Simulation summary

At the r2SCAN meta-GGA level, CsK2As (Fm-3m, No. 225) shows a volume of 35 A^3/atom. At the optB88-vdW level, SrS3 (P-421m) shows a volume of 22 A^3/atom. At the HSE06 hybrid DFT level, V2WTi (Fm-3m) (at 3 GPa) shows a volume of 14 A^3/atom. According to PET-OMat-S (machine-learned potential), Hf2Cr3Pt (R-3m, No. 166) has a volume of 15 A^3/atom. According to HSE06 hybrid DFT, MgZnSi (P-62m, No. 189) has a volume of 17 A^3/atom. According to r2SCAN meta-GGA, NiCuIn (F-43m, No. 216) has a volume of 16 A^3/atom. According to TM, BiGaO3 (Cm, No. 8) has a volume of 13 A^3/atom. At the GGA-PBEsol level, antiperovskite potassium auride oxide shows a volume of 28 A^3/atom. When K3AuO (Pm-3m) is measured, the volume is 28.78 Å³/atom (diffraction).